Calculated properties

[PBE+D3(BJ)] AlGa₂N₃ (P3m1, No. 156), ε_biax = +1.5% in the (0001) plane, all other strains zero: calculated smallest direct gap = 2.046 eV [experiment: AlGa2N3 (alloy, P63mc): band gap 4.09 eV (film, photoluminescence peak)]
[HSE06] Ga₂Tl₂SSe₃ (P3m1, No. 156), at a pressure of 1 GPa (remark: doubtful: the step to a band edge, which was taken from another method's bands, may not hold here): calculated smallest direct gap = 0.503 eV